Calculated properties

vdW-DF-C09 run on LaBr2 (R3m), sheet, 1 layer finished: work function = 4.17 eV
r2SCAN+rVV10 run on Nb5WC2N4 (Imm2), Ti substituting for Nb (site 1 of 3), 1 in 10 finished: substitution energy = -0.23 eV
PET-MAD-S 1.6 (machine-learned potential) run on CsAu₂F₇ (C2/c, no. 15), (001)-oriented surface, film thickness 12.6 Å finished: surface energy = 0.15 J/m2
PBEsol+D3 run on Cd2ZnSe3 (P3m1) finished: calculated smallest direct gap = 0.484 eV [expt.: Cd2ZnSe3 (alloy, P63mc): band gap = 1.99 eV (295 K, photoluminescence)]
DFT (LDA) run on Y₃Ir (Pnma, no. 62), (100)-oriented surface, film thickness 3.6 Å finished: work function = 2.31 eV
DFT (LDA) run on CuInS2 (R3m), neutral S vacancy (next to 3 Cu and 1 In), 28-atom cell finished: calculated gap between filled and empty levels = 0.072 eV
HSEsol run on Co₂Pt (C2/m, no. 12), (100)-oriented surface, film thickness 11.6 Å (remark: doubtful: it includes the strain energy of another functional's geometry) finished: surface energy = 2.19 J/m2
DFT-r2SCAN run on RuRh₃ (I4/mmm, no. 139), (100)-oriented surface, film thickness 3.8 Å finished: work function = 5.03 eV
r2SCAN+rVV10 run on CrAlF₆ (R-3, no. 148), neutral Cu interstitial defect (Cuᵢ), pure-element reservoirs, 32-atom supercell finished: formation energy = 3.78 eV
WC run on Cd₆SSeTe₄ (Cm, no. 8) finished: calculated widest gap near the Fermi level = 0.322 eV, calculated gap between filled and empty levels = 0.322 eV
HISS+SOC run on Cs₂Zn₂STe₂ (C2/m, no. 12), (110)-oriented surface, film thickness 12.4 Å finished: electron affinity = 1.18 eV
GAM run on ZrTaCo₄ (F-43m, no. 216), Hf dopant on a Zr site (Hf_{Zr}), 1-in-4 replacement finished: density of states within about 0.4 eV of the Fermi level = 1.529 states/eV per atom, spin polarisation near the Fermi level = -29.14 %, net spin moment of the cell = 16.95 μB, largest spin moment on one atom = 1.344 μB